DFT results

formula; symmetry; lab value; functional; remark; result
Be₁₅Al₄O₂₁; #157; -; G0W0 with the Bethe-Salpeter equation (from r²SCAN); -; "calculated optical gap E_opt from G_0W_0 plus the Bethe-Salpeter equation 8.25 eV; calculated exciton binding energy included in the optical gap 0.79 eV"
double perovskite barium indium tantalate; -; -; G0W0 with the Bethe-Salpeter equation (from r²SCAN); -; "calculated optical gap E_opt from G_0W_0 plus the Bethe-Salpeter equation 5.35 eV; lowest direct exciton energy (G0W0+BSE) 5.35 eV; calculated exciton binding energy included in the optical gap 1.08 eV"
C₁₆H₂O₆N₁₆Se₁₈S₂; #2; -; G0W0 with the Bethe-Salpeter equation (from r²SCAN); -; "calculated optical gap E_opt from G_0W_0 plus the Bethe-Salpeter equation 2.36 eV; lowest direct exciton energy (G0W0+BSE) 2.36 eV; calculated exciton binding energy included in the optical gap 0.17 eV; lowest singlet exciton binding energy based on G0W0 quasiparticle energies 0.17 eV"
C₆O₃N₆; #4; -; G0W0 with the Bethe-Salpeter equation (from r²SCAN); estimated for the indirect exciton, with the direct one at 4.07 eV; calculated optical gap E_opt from G_0W_0 plus the Bethe-Salpeter equation 3.96 eV
rubidium tetraborate; #2; -; G0W0 with the Bethe-Salpeter equation (from r²SCAN); -; "calculated optical gap E_opt from G_0W_0 plus the Bethe-Salpeter equation 6.96 eV; lowest direct exciton energy (G0W0+BSE) 7.01 eV; calculated exciton binding energy included in the optical gap 0.98 eV"
Mg₃Si₄(BF₄)₆F₁₆; #147; -; G0W0 with the Bethe-Salpeter equation (from r²SCAN); -; "calculated optical gap E_opt from G_0W_0 plus the Bethe-Salpeter equation 11.27 eV; lowest direct exciton energy (G0W0+BSE) 11.29 eV; calculated exciton binding energy included in the optical gap 2.75 eV"
superfluorous phase B (Mg₁₀Si₃O₁₄F₄); -; -; G0W0 with the Bethe-Salpeter equation (from r²SCAN); -; "calculated optical gap E_opt from G_0W_0 plus the Bethe-Salpeter equation 8.05 eV; lowest direct exciton energy (G0W0+BSE) 8.06 eV; calculated exciton binding energy included in the optical gap 0.75 eV"
SrHgSb₂O₇; #74; -; G0W0 with the Bethe-Salpeter equation (from r²SCAN); estimated for the indirect exciton, with the direct one at 2.72 eV; calculated optical gap E_opt from G_0W_0 plus the Bethe-Salpeter equation 2.10 eV
CsMgAlF₆; #74; -; G0W0 with the Bethe-Salpeter equation (from r²SCAN); estimated for the indirect exciton, with the direct one at 10.79 eV; calculated optical gap E_opt from G_0W_0 plus the Bethe-Salpeter equation 10.61 eV
CdV2O6; Pbcn; -; G0W0 with the Bethe-Salpeter equation (from r²SCAN); -; "calculated optical gap E_opt from G_0W_0 plus the Bethe-Salpeter equation 3.17 eV; lowest direct exciton energy (G0W0+BSE) 3.20 eV; calculated exciton binding energy included in the optical gap 0.52 eV"
ScGaAl₂O₆; #8; -; G0W0 with the Bethe-Salpeter equation (from r²SCAN); estimated for the indirect exciton, with the direct one at 6.20 eV; calculated optical gap E_opt from G_0W_0 plus the Bethe-Salpeter equation 6.10 eV
Ag2GaAlS4; I-4; -; G0W0 with the Wannier-Mott model (from r²SCAN); with the binding by the Wannier-Mott model; "calculated optical gap E_opt from G_0W_0 plus the Bethe-Salpeter equation 2.83 eV; lowest direct exciton energy (G0W0+BSE) 2.83 eV"
B₃P₃N₈; #9; -; G0W0 with the Bethe-Salpeter equation (from r²SCAN); estimated for the indirect exciton, with the direct one at 5.34 eV; calculated optical gap E_opt from G_0W_0 plus the Bethe-Salpeter equation 5.25 eV
Ga₃AlN₄; #121; Ga3AlN4 (alloy, P63mc): band gap = 3.95 eV (film, 106 nm, 300 K, spectroscopic ellipsometry); G0W0 with the Wannier-Mott model (from r²SCAN); with the binding by the Wannier-Mott model; "calculated optical gap E_opt from G_0W_0 plus the Bethe-Salpeter equation 3.94 eV; lowest direct exciton energy (G0W0+BSE) 3.94 eV"
ZrP2S6; P42/m; -; G0W0 with the Bethe-Salpeter equation (from r²SCAN); estimated for the indirect exciton, with the direct one at 2.86 eV; calculated optical gap E_opt from G_0W_0 plus the Bethe-Salpeter equation 2.51 eV
LiSnPS; #29; -; G0W0 with the Wannier-Mott model (from r²SCAN); with the binding by the Wannier-Mott model; "calculated optical gap E_opt from G_0W_0 plus the Bethe-Salpeter equation 2.95 eV; lowest direct exciton energy (G0W0+BSE) 2.95 eV"
MgB4O7; P6122; -; G0W0 with the Bethe-Salpeter equation (from r²SCAN); -; "calculated optical gap E_opt from G_0W_0 plus the Bethe-Salpeter equation 10.01 eV; lowest direct exciton energy (G0W0+BSE) 10.02 eV; calculated exciton binding energy included in the optical gap 0.74 eV"
Si₂O₃F₂; #166; -; G0W0 with the Bethe-Salpeter equation (from r²SCAN); -; "calculated optical gap E_opt from G_0W_0 plus the Bethe-Salpeter equation 8.75 eV; lowest direct exciton energy (G0W0+BSE) 8.76 eV; calculated exciton binding energy included in the optical gap 1.31 eV"
magnesium metaborate; #82; -; G0W0 with the Bethe-Salpeter equation (from r²SCAN); estimated for the indirect exciton, with the direct one at 9.84 eV; calculated optical gap E_opt from G_0W_0 plus the Bethe-Salpeter equation 9.54 eV
NbSbO₄; #14; NbSbO4 (Pna21): band gap = 3.12 eV (powder); G0W0 with the Bethe-Salpeter equation (from r²SCAN); -; "calculated optical gap E_opt from G_0W_0 plus the Bethe-Salpeter equation 3.83 eV; lowest direct exciton energy (G0W0+BSE) 3.87 eV; calculated exciton binding energy included in the optical gap 0.31 eV"
MgAlBO₄; #62; -; G0W0 with the Bethe-Salpeter equation (from r²SCAN); -; "calculated optical gap E_opt from G_0W_0 plus the Bethe-Salpeter equation 9.30 eV; lowest direct exciton energy (G0W0+BSE) 9.39 eV; calculated exciton binding energy included in the optical gap 0.69 eV"